GaHSe (P42/mmc, #131) / r²SCAN / ρ: 5.21 g cm⁻³ / E_compound − E_competing phases: 269 meV atom⁻¹ / cohesive energy per atom: 2.76 eV atom⁻¹
Mg3Ni4O8 (R-3m, #166) / r2SCAN+U / magnetization M: 0.00 μB/atom
NbO2 (I41/amd, #141), double counting: following, kelvin: 600, wavelength: 633 / r2SCAN+DMFT at 600 K with no U on the anions / paramagnetic gap from the DMFT optics calculation: 0.0 eV / DMFT reflectance at 633 nm: 68 % / DMFT-calculated linear absorption coefficient for 633 nm light: 32.8 per μm / DMFT optical conductivity integrated up to 0.5 eV, normalized to the band-structure value: 92 % / DMFT solar absorptance of a flat metal surface: 41 % / visible light transmittance of a 10 nm metal film (DMFT): 61 % [measured: NbO2 (I41/a): band gap = 0.88 eV]
Pb4La4Ti7O24 (P-3), (10-12) surface / r²SCAN / γ_surf: 1.03 J m⁻²
NbMoZn4Ga2 (P4/mmm, #123) / r²SCAN / average volume per atom: 14.6 Å^3/atom
delafossite CuCoO2 (R-3m) / r²SCAN / ρ: 6.56 g cm⁻³ / E_compound − E_competing phases: -57 meV atom⁻¹ / cohesive energy per atom: 4.69 eV atom⁻¹
Pd5Zn2 (I4/mmm, #139) / LDA / magnetization M: 0.00 μB/atom
Ta9MnFe10Sb10 (P-4m2, #115) / r²SCAN (remark: the magnetic order is undecided) / largest atomic magnetic moment: 3.74 μB / net magnetization: 0.05 T / unsigned degree of spin polarisation at EF: 100 % / lowest energy among non-FM spin configurations, referenced to FM: 0.0 meV per magnetic atom
NbOF3 (Cc) / DD-r2SCANH with spin-orbit coupling / smallest vertical gap relative to the band gap Eg, both from DD-r2SCANH: 0.13 eV
TiAuIn (F-43m, #216) / G0W0 with spin-orbit coupling / calculated bandgap: 0.38 eV
Ba2AgSc2Ge2VO12 (I41/acd, #142) / r²SCAN / average volume per atom: 13.9 Å^3/atom
CdAs2 (P43212) / r2SCAN+rVV10 / average volume per atom: 23.5 Å^3/atom
CsMoBr4 (R3m, #160) / Boltzmann equation in r2SCAN / relative coherence contribution to the lattice thermal conductivity at 300 K (r2SCAN): 35 % / mode-averaged phonon linewidth normalized by frequency at 300 K with the r2SCAN meta-GGA: 7.4 %
WAlGe (P3212, #153) / PBEsol / blueshift of the highest-frequency Raman-active mode under 1% linear compression: 16.2 cm⁻¹
δ-BiB3O6 / HSE06 / calculated bandgap: 5.50 eV [measured: BiB3O6 (C2): band gap = 4.55 eV (single crystal)]
CaZrSb (P4/nmm, #129) / r²SCAN / average volume per atom: 26.8 Å^3/atom